Calculated properties

At the HISS level, a (1 0 0)-oriented surface of Cs2MoOBr5 [I4mm, No. 107] (7.5-Å-thick slab) shows a calculated band gap of 3.50 eV.

According to hybrid DFT (HSE06), a (11-20)-oriented surface of TaNbC [P3m1, No. 156] (4.7-Å-thick slab) has a calculated band gap of 0.00 eV.

At the hybrid DFT (HSE06) level, PbCN2 [Pnma, No. 62] shows a calculated band gap of 2.50 eV.

At the hybrid DFT (HSE06) level, BaHfAu2Ga2 [P-6m2, No. 187] shows a calculated band gap of 0.00 eV.

According to rVV10, a nanosheet of ordered PtSe1.5Te0.5 [P2/m, No. 10] (1-layer) has a calculated band gap of 0.30 eV.

At the N12-SX level, Ba4PbAt4 [C2/m, No. 12] shows a calculated band gap of 0.76 eV.

At the vdW-DF-cx level, ordered Cd0.75Hg0.25Se [Pmc2_1, No. 26] (remark: doubtful: the gap is so narrow that the bands may be crossed or inverted) shows a calculated band gap of 0.10 eV.

According to DFT (r2SCAN), a (001)-oriented film of Au3Ga2Al (~10 Å thick ({001} of the parent tetragonal lattice), outermost Au replaced by Cu) has a calculated band gap of 0.00 eV.

According to hybrid DFT (HSE06), a (11-20)-oriented surface of Zr4InC2S [P-6m2, No. 187] (8.4-Å-thick slab) has a calculated band gap of 0.00 eV.

At the HSEsol level, Pt2NiTe6 [P-31m] shows a calculated band gap of 0.00 eV.

According to HSE12, a (11-20)-oriented surface of Zr4SiC2P [P-6m2, No. 187] (8.4-Å-thick slab) has a calculated band gap of 0.00 eV.

At the hybrid DFT (HSE06) level, Au8Ga3Sn2 [C2/m, No. 12] shows a calculated band gap of 0.00 eV.

At the DFT-PBEsol level, a (1 0 0)-oriented surface of Ba2MgAsSb [Cmc2_1, No. 36] (4.7-Å-thick slab) shows a calculated band gap of 1.05 eV.

At the hybrid DFT (HSE06) level, a (110) film of IrIn2 (about 9 Å thick, with Sn for the outermost In) shows a calculated band gap of 0.00 eV.

At the HISS level, ScBiSb2Se6 [Cm, No. 8] shows a calculated band gap of 1.35 eV.

At the HSEsol+SOC level, the (100) surface of Ir2Pt [I4/mmm] (8.2 Å film) shows a calculated band gap of 0.00 eV.

At the DFT (LDA) level, a (10-10)-oriented surface of AuBi2Sb [R-3m, No. 166] (6.2-Å-thick slab) shows a calculated band gap of 0.00 eV.

At the hybrid DFT (HSE06) level, a (10-10)-oriented film of AuPd2InSn2 (thickness ≈ 12 Å, indices referred to the ordered cell, Bi substituted for the outermost Sn) shows a calculated band gap of 0.00 eV.

At the HISS level, a (11-20)-oriented surface of Nb4AlSiC2 [P-6m2, No. 187] (4.7-Å-thick slab) shows a calculated band gap of 0.00 eV.

At the HISS+SOC level, a (1 0 0)-oriented surface of MgIrZn2 [I4/mmm, No. 139] (5.7-Å-thick slab) shows a calculated band gap of 0.00 eV.

According to hybrid DFT (HSE06), a (101)-oriented film of Zr5Ga3 (~7 Å thick, outermost Ga replaced by Si) has a calculated band gap of 0.00 eV.

According to hybrid DFT (HSE06), PdAgZn2 [Fm-3m, No. 225] has a calculated band gap of 0.00 eV.

At the HSE06+D3 level, Bi3SbSeTe5 [Pm, No. 6] shows a calculated band gap of 0.60 eV.

At the hybrid DFT (HSE06) level, a (10-10)-oriented surface of Sc6PdSi2 [P-62m, No. 189] (6.3-Å-thick slab) shows a calculated band gap of 0.00 eV.

At the SG4 level, a (1 0 0)-oriented surface of γ-TeO2 (6.4-Å-thick slab) shows a calculated band gap of 2.63 eV. As measured, bulk TeO2 (P43212) has a band gap of 3.69 eV (powder, 295 K, diffuse reflectance).

According to TM, a (11-20)-oriented film of Sr2BiI (thickness ≈ 10 Å, indices referred to the ordered cell) has a calculated band gap of 0.89 eV.

According to DFT-PBEsol, a (0 0 1)-oriented surface of Ba2AgO4 [I4/mmm, No. 139] (6.4-Å-thick slab) has a calculated band gap of 0.00 eV.

According to HISS, the (100) surface of LaRuGe [P4/nmm] (12.9 Å film) has a calculated band gap of 0.00 eV.

According to DFT (r2SCAN), TaNO [C2/m] has a calculated band gap of 2.61 eV. Measurements on TaNO (C2/m) find an optical gap of 2.15 eV (roughly, at an unstated temperature).

At the r2SCAN+rVV10 level, Ru2Co3 [Immm, No. 71] shows a calculated band gap of 0.00 eV.

At the hybrid DFT (HSE06) level, Cu2SiSeTe2 [Cmc2_1, No. 36] shows a calculated band gap of 1.02 eV.

At the DFT-PBEsol level, CoPtGe4 [R-3m, No. 166] shows a calculated band gap of 0.00 eV.